How well do first-principles methods describe K2(H6TeO6)(NO3)2·2H2O (P21/c)?

Volume. Calculations give 10.98 Å³/atom with r2SCAN. Measurements give 11.25 Å³/atom (diffraction).